With r2SCAN, we obtain for RbSc5Te4Se4 [Cm] a lattice parameter along the a axis of 20.79 angstrom, a unit-cell edge length b of 4.037 angstrom, a cell parameter along the c axis of 10.09 angstrom, a D_calc of 4.626 g/cm^3, an average nearest-neighbor distance of 2.821 angstrom and a ∠(a, c) of the conventional cell of 105.5 °. With r2SCAN, we obtain for orthorhombic MnCoSi [Pnma] (+1% uniaxial strain along [010]) a lattice parameter along the a axis of 5.751 angstrom, a unit-cell edge length b of 3.742 angstrom, a cell parameter along the c axis of 6.726 angstrom, a D_calc of 6.513 g/cm^3, an average nearest-neighbor distance of 2.350 angstrom and a shortest Si nearest-neighbour distance of 2.250 angstrom. Experimentally, MnCoSi (Pnma) has a = 5.857, b = 3.688, c = 6.856 Å (diffraction, on the paper's own axes). Calculations on Ge6SnSi3C6 [Pm] (+1% biaxial strain in the (001) plane) with HSE06 yield a lattice parameter along the a axis of 5.901 angstrom, a unit-cell edge length b of 6.898 angstrom, a cell parameter along the c axis of 5.910 angstrom, a D_calc of 5.186 g/cm^3, an average nearest-neighbor distance of 2.016 angstrom and a shortest Si nearest-neighbour distance of 1.915 angstrom. Calculations on AlAuAg [Fmm2, orthorhombic] with r2SCAN yield a lattice parameter along the a axis of 4.675 angstrom, a unit-cell edge length b of 4.679 angstrom, a cell parameter along the c axis of 8.985 angstrom, a D_calc of 11.21 g/cm^3 and an average nearest-neighbor distance of 2.712 angstrom. With r2SCAN, we obtain for NiSc3 [Cmcm, orthorhombic] (biaxially strained by -4.5% in the (001) plane) a lattice parameter along the a axis of 3.176 angstrom, a unit-cell edge length b of 10.68 angstrom, a cell parameter along the c axis of 9.358 angstrom, a D_calc of 4.052 g/cm^3, an average nearest-neighbor distance of 2.559 angstrom and a shortest Sc nearest-neighbour distance of 2.542 angstrom. With r2SCAN, we obtain for rock-salt cadmium telluride (biaxially strained by -0.75% in the (111) plane) a lattice parameter along the a axis of 6.071 angstrom, a D_calc of 7.127 g/cm^3, an average nearest-neighbor distance of 3.035 angstrom, a shortest Cd nearest-neighbour distance of 3.035 angstrom, a maximum first-shell Cd–neighbour separation r_max of 3.035 angstrom and a (111) out-of-plane strain of 0.803 %. Measurements on unstrained CdTe (F-43m) find a density of 5.86 g/cm³ (300 K). Calculations on Ga3N2As [R32, rhombohedral] with r2SCAN+rVV10 yield a lattice parameter along the a axis of 5.573 angstrom, a cell parameter along the c axis of 27.34 angstrom, a D_calc of 4.229 g/cm^3 and an average nearest-neighbor distance of 1.934 angstrom. With r2SCAN, we obtain for In2Rh4HfSi [P4/mmm, tetragonal] (biaxially strained by -2% in the (001) plane) a lattice parameter along the a axis of 4.192 angstrom, a cell parameter along the c axis of 7.014 angstrom, a D_calc of 11.42 g/cm^3, an average nearest-neighbor distance of 2.690 angstrom, a shortest Hf nearest-neighbour distance of 2.823 angstrom and a maximum first-shell Hf–neighbour separation r_max of 2.964 angstrom. With HSE06+D3, we obtain for C9H7P3 [P-1, triclinic] a lattice parameter along the a axis of 4.211 angstrom, a unit-cell edge length b of 9.394 angstrom, a cell parameter along the c axis of 13.78 angstrom, a D_calc of 1.298 g/cm^3, an average nearest-neighbor distance of 1.234 angstrom and a shortest P nearest-neighbour distance of 1.540 angstrom. Calculations on Al8Cu3Ru [C222, orthorhombic] (biaxially strained by +3.6% in the (010) plane) with r2SCAN yield a lattice parameter along the a axis of 5.077 angstrom, a unit-cell edge length b of 8.127 angstrom, a cell parameter along the c axis of 8.850 angstrom, a D_calc of 4.615 g/cm^3, an average nearest-neighbor distance of 2.545 angstrom and a shortest Cu nearest-neighbour distance of 2.521 angstrom. Calculations on Mg4CuGa [I422] (+2.4% biaxial strain in the (110) plane) with r2SCAN yield a lattice parameter along the a axis of 6.619 angstrom, a cell parameter along the c axis of 5.333 angstrom, a D_calc of 3.278 g/cm^3, an average nearest-neighbor distance of 2.760 angstrom, a shortest Cu nearest-neighbour distance of 2.667 angstrom and a maximum first-shell Cu–neighbour separation r_max of 2.832 angstrom. Calculations on fluorine [Fmmm, orthorhombic] (4 GPa) with HSE06+D3 yield a lattice parameter along the a axis of 2.934 angstrom, a unit-cell edge length b of 4.789 angstrom, a cell parameter along the c axis of 6.854 angstrom, a D_calc of 2.621 g/cm^3, an average nearest-neighbor distance of 1.386 angstrom and a shortest F nearest-neighbour distance of 1.386 angstrom. Experiment gives F2 (solid) at ambient pressure a density of 1.9 g/cm³. Calculations on AgTiSnS4 [Imma] (+1% uniaxial strain along [001]) with r2SCAN yield a lattice parameter along the a axis of 7.241 angstrom, a unit-cell edge length b of 7.603 angstrom, a cell parameter along the c axis of 10.86 angstrom, a D_calc of 4.472 g/cm^3, an average nearest-neighbor distance of 2.486 angstrom and a shortest Ag nearest-neighbour distance of 2.492 angstrom. With PBEsol, we obtain for Co2PuSi2 [Fmmm, orthorhombic] (uniaxially strained by +1.5% along [100]) a lattice parameter along the a axis of 5.468 angstrom, a unit-cell edge length b of 5.396 angstrom, a cell parameter along the c axis of 9.686 angstrom, a D_calc of 9.717 g/cm^3, an average nearest-neighbor distance of 2.400 angstrom and a shortest Si nearest-neighbour distance of 2.259 angstrom. With r2SCAN, we obtain for SnSi5 [Fmm2, orthorhombic] a lattice parameter along the a axis of 3.960 angstrom, a unit-cell edge length b of 9.561 angstrom, a cell parameter along the c axis of 29.76 angstrom, a D_calc of 3.055 g/cm^3 and an average nearest-neighbor distance of 2.397 angstrom. With r2SCAN, we obtain for ordered Ta0.5Nb0.5Ir3 [P-6m2, hexagonal] a lattice parameter along the a axis of 5.550 angstrom, a cell parameter along the c axis of 4.463 angstrom, a D_calc of 19.91 g/cm^3, an average nearest-neighbor distance of 2.739 angstrom, a shortest Ir nearest-neighbour distance of 2.729 angstrom and a maximum first-shell Ir–neighbour separation r_max of 2.820 angstrom.